Simulation summary

formula & space group & system & functional & remark & result & observed \\
\hline
GdSbO₃ & Pnma, orthorhombic & - & DFT-r2SCAN & - & formation energy from the elements -2.43 eV/atom & - \\
AsTeCl & R3m, rhombohedral & - & r²SCAN+rVV10 & - & formation energy from the elements -0.40 eV/atom & - \\
nickel selenite (NiSeO₃) & Pnma, orthorhombic & - & r²SCAN+U & - & total magnetic moment per atom 0.00 μB per atom & - \\
zinc iron aluminum telluride (Zn₃Fe₂Al₄Te₁₂) & P1, triclinic & - & DFT-HSE06 & - & theoretical smallest valence-to-conduction band separation at the same k-point 1.32 eV; theoretical band gap with SOC 1.20 eV & - \\
lithium cadmium aluminum telluride (LiCd₂AlTe₄) & I4̄, tetragonal & (102) surface plane & DFT-r2SCAN & may be polar & specific surface energy 0.42 J/m2 & - \\
YGa3Ge & C2/m & - & DFT-r2SCAN & - & density 6.28 g cm⁻³; decomposition energy (negative if stable) 61 meV per atom; cohesive energy per atom 3.71 eV/atom; electronic DOS g(E_F) 0.22 per eV per atom & - \\
HfGeS & P4/nmm, tetragonal & - & DFT-r2SCAN & - & cell volume per atom 17.4 Å^3/atom & volume 17.25 Å³/atom (diffraction) \\
strontium tin tungsten oxide (Sr₂SnWO₆) & P1, triclinic & - & DFT-r2SCAN & - & theoretical smallest valence-to-conduction band separation at the same k-point 2.61 eV & - \\